First-principles data

With r²SCAN+rVV10, we obtain for the (11$\bar{2}$) surface of tetraphosphorus heptoxide (P$_{4}$O$_{7}$) (P2$_{1}$/c, #14) an E$_{surf}$ of 0.2 J m-2.

Calculations on the (0001) surface of Fe$_{2}$Ga$_{3}$Mn$_{4}$ (P$\bar{3}$m1, #164) with RPBE yield a RPBE adsorption energy of H of -0.28 eV, a RPBE adsorption energy of N of -0.54 eV and a RPBE adsorption energy of H relative to that of N of 0.26 eV.

Calculations on Mn4Fe3In2 (P-1) with r²SCAN yield a bulk modulus K of 94 GPa.

Calculations on the (102) surface of Cu$_{4}$Si$_{3}$Y (P4/mmm, #123) with r²SCAN yield a r²SCAN ΔE$_{ads}$(H) of -0.373 eV.

With r²SCAN, we obtain for lanthanum zirconate pyrochlore a computed bandgap of 4.6 eV.

Calculations on CaHISe (P6$_{3}$mc, #186) with r²SCAN+rVV10 yield a density of 3.52 g/cm^3, a ΔE vs. competing phases of 40 meV atom⁻¹ and an E$_{coh}$ of 3.41 eV per atom.

With HSE, we obtain for lithium hafnate (Li$_{2}$HfO$_{3}$) (Cmmm, #65) a computed minimum direct energy gap of 6.23 eV and a computed E$_{g}$^SOC of 5.71 eV.

Calculations on a neutral missing O atom (v$_{\mathrm{O}}$) in Bi$_{2}$O$_{9}$Si$_{3}$ (P6$_{3}$/m, #176) with r²SCAN0 yield a vacancy-induced change in total magnetic moment of 0.00 μ_B.

Calculations on F$_{6}$In$_{2}$Si (Fm$\bar{3}$m, #225) with PBE0 yield a magnetization M of 0.0 μB/atom.

With r²SCAN, we obtain for cubic LaAlO3 (Pm-3m) a computed minimum direct energy gap of 4.14 eV. When LaAlO3 (perovskite, R-3c) is measured, the band gap is 5.6 eV.

Calculations on the (100) surface of Ba2Ru3O8 (C2/m) with RPBE yield a RPBE adsorption energy of H of -0.04 eV, a CH$_{3}$ adsorption energy using the revised PBE functional of Hammer, Hansen and Nørskov of 1.23 eV and a ΔE(*H) − ΔE(*CH$_{3}$) (GGA-RPBE) of -1.27 eV.

Calculations on CsCuNd$_{2}$Se$_{4}$ (Cmcm, #63) with HSE (remark: 4f levels left out) yield a computed minimum direct energy gap of 1.74 eV and a computed E$_{g}$^SOC of 1.62 eV.

Calculations on AuCd$_{8}$Sb$_{32}$Sn$_{16}$Zn$_{7}$ (P$\bar{4}$, #81) with r²SCAN+rVV10 yield a magnetization M of 0.0 μB/atom.

Calculations on CoSiTb (P4/nmm, #129) with r²SCAN yield a density of 7.74 g/cm^3, a ΔE vs. competing phases of -45 meV atom⁻¹ and a density of states at the Fermi level of 0.41 per eV per atom.

With r²SCAN, we obtain for the (131) surface of GdNiSi$_{2}$ (Cmcm, #63) an electron work function of 4.0 eV.

With r²SCAN+rVV10, we obtain for AsBaLi$_{2}$ (P4/nmm, #129) a volume per atom of 27 Å³ per atom.

Calculations on BaO$_{8}$V$_{3}$ (P2$_{1}$/m, #11) with HSE yield a computed minimum direct energy gap of 3.00 eV.

With r²SCAN+U, we obtain for CuF$_{4}$K (I4/mcm, #140) a volume per atom of 15 Å³ per atom.

With HSE, we obtain for calcium thiogallate (CaGa$_{2}$S$_{4}$) (Cccm, #66) a computed minimum direct energy gap of 3.92 eV and a computed E$_{g}$^SOC of 3.74 eV. When CaGa2S4 (orthorhombic, Fddd) is measured, the band gap is 4.2 eV.

With r²SCAN, we obtain for Mg$_{2}$MnO$_{6}$W (P$\bar{1}$, #2) a rigidity modulus of 63 GPa and an elastic modulus of 164 GPa.

Calculations on NaO$_{8}$Ta$_{3}$ (Ibam, #72) with a fit to the RPA's screening (on r²SCAN's bands) yield an inverse range of the dielectric screening of 1.40 Å⁻¹.

With r²SCAN, we obtain for the (001) surface of Ho$_{2}$LaSi$_{4}$ (Immm, #71) an electron work function of 2.6 eV.

With HSE, we obtain for BaNb2O6 (Pmma) a computed bandgap of 3.3 eV. Measurements on BaNb2O6 (C2221) find a band gap of 3.84 eV (powder, diffuse reflectance).

Calculations on AsCoMn (Pnma, #62) (double counting: fixed, kelvin: 600) with r²SCAN+DMFT at 600 K with a fixed double counting, paramagnetic yield a computed paramagnetic-phase band gap from dynamical mean-field theory of 0.0 eV, a maximum persistent local magnetic moment along one axis in the paramagnetic state (DMFT) of 3.29 μ_B and a largest equal-time local moment ⟨m_z²⟩^(1/2) from dynamical mean-field theory (DMFT) of 3.51 μ_B.

Calculations on Sr2AlNbO6 (Fm-3m) with r²SCAN+rVV10 yield a formation energy of -3.4 eV per atom.

With r²SCAN, we obtain for CaNi$_{3}$Zn$_{2}$ (P6/mmm, #191) a density of 6.60 g/cm^3, a ΔE vs. competing phases of -12 meV atom⁻¹, an E$_{coh}$ of 3.42 eV per atom and a density of states at the Fermi level of 0.53 per eV per atom.

With r²SCAN+rVV10, we obtain for α-PbSnF4 (P4/nmm) a formation energy of -2.5 eV per atom.

Calculations on Ir$_{2}$Ni (Immm, #71) with r²SCAN yield an energy cost of the most favourable interchange of two atoms of different species of 0.56 eV.

With r²SCAN, we obtain for the (201) surface of InSr$_{2}$Zn$_{2}$ (C2/c, #15) an E$_{surf}$ of 0.7 J m-2.

Calculations on the (100) surface of barium manganese arsenide (BaMn$_{2}$As$_{2}$) (I4/mmm, #139) (slab: large) with r²SCAN yield a r²SCAN ΔE$_{ads}$(N) of -0.41 eV.

With r²SCAN0, we obtain for ordered Ca$_{3}$Mg$_{0.875}$Hg$_{0.125}$O$_{4}$ (Fmmm, #69) a magnetization M of 0.0 μB/atom.

With rev-vdW-DF2, we obtain for Ba$_{2}$CuPt (R3m, #160) a formation energy of -0.5 eV per atom.